DFT results

## Ti4Cr (space group I4/m)
TASK results
mean density of states in a window of roughly ±0.2 eV centred on E<sub>F</sub>: 1.197 states/eV per atom

## MgCd2HgS4 (space group I-42m)
r²SCAN results
length of lattice vector a: 5.826 Å
cell parameter along the c axis: 11.69 Å
mass density: 4.837 g cm⁻³
avg. NN distance r<sub>NN</sub>: 2.488 Å
shortest Hg–neighbor distance in the first coordination shell: 2.573 Å
distance from Hg to its farthest first-shell neighbor: 2.573 Å

## MgCuIn (space group F-43m)
RPA@r2SCAN results
E<sub>form</sub>: -0.06 eV per atom

## MgAg<sub>2</sub>SiSe<sub>4</sub> (space group I-42m)
BEEF-vdW results
mean atomic volume: 26.5 Å³/atom

## AlB<sub>4</sub>N<sub>5</sub> (space group R3m), -1% isotropic strain within the (0001) plane
r²SCAN results
ε<sub>⊥</sub> (normal to the (0001) plane): 0.206 %

## Mg2BeHgZn2S6 (space group C2, monoclinic)
r²SCAN results
mass density: 3.927 g cm⁻³
avg. NN distance r<sub>NN</sub>: 2.290 Å
length of lattice vector a: 5.496 Å
b lattice parameter: 16.26 Å
cell parameter along the c axis: 5.502 Å
lattice angle β of the conventional cell: 90.19 degrees

## ordered Ti<sub>0.25</sub>Zr<sub>0.75</sub> (space group Pm-3m)
WC results
mean density of states in a window of roughly ±0.2 eV centred on E<sub>F</sub>: 1.540 states/eV per atom
⟨v<sub>F</sub>⟩: 4.003 10⁵ m/s

## ordered Si<sub>0.5</sub>Ge<sub>0.5</sub> (space group P-3m1), -0.75% isotropic strain within the (0001) plane
TPSS results
strain energy: 4.788 meV per atom
average in-plane normal stress (+ tensile, − compressive): -1.630 GPa

## CoAu2CuSn2 (space group Immm), -0.75% uniaxial strain along [100]
GGA-PBEsol results
remark: not the ground state
length of lattice vector a: 3.847 Å
b lattice parameter: 4.191 Å
cell parameter along the c axis: 12.79 Å
mass density: 12.14 g cm⁻³
avg. NN distance r<sub>NN</sub>: 2.649 Å
shortest Sn–neighbor distance in the first coordination shell: 2.706 Å

## Ca2PtO4 (space group Cmmm)
GGA-PBEsol results
E<sub>form</sub>: -2.10 eV per atom

## FrInO<sub>2</sub> (space group I-42d), -2% uniaxial strain parallel to [100]
r²SCAN results
cell parameter along the c axis: 8.736 Å
mass density: 7.024 g cm⁻³
avg. NN distance r<sub>NN</sub>: 2.315 Å
shortest O–neighbor distance in the first coordination shell: 2.055 Å
distance from O to its farthest first-shell neighbor: 2.061 Å
mean strain normal to the load axis: 0.932 %

## ordered Ge<sub>0.4</sub>Si<sub>0.6</sub> (space group R-3m)
r2SCAN+rVV10 results
E<sub>form</sub>: 0.01 eV per atom

## rutile GeO<sub>2</sub>, -1.5% isotropic strain within the (110) plane
OFR2 results
mean atomic volume: 9.2 Å³/atom
experiment: unstrained GeO2 (P42/mnm): volume = 9.20 Å³/atom (diffraction)

## CaCuF<sub>6</sub> (space group R-3)
r2SCAN+D3(BJ)-ATM results
E<sub>form</sub>: -2.36 eV per atom

## half-Heusler TiPtGe (space group F-43m), +2% uniaxial strain parallel to [111]
revPBE0 results
computed lowest direct band-gap energy E<sub>dir</sub>: 3.171 eV

## Ti<sub>4</sub>C<sub>3</sub> (space group R3m), cell parameters taken from Mo<sub>4</sub>C<sub>3</sub>
HSE results
computed E<sub>gap</sub>: 0.00 eV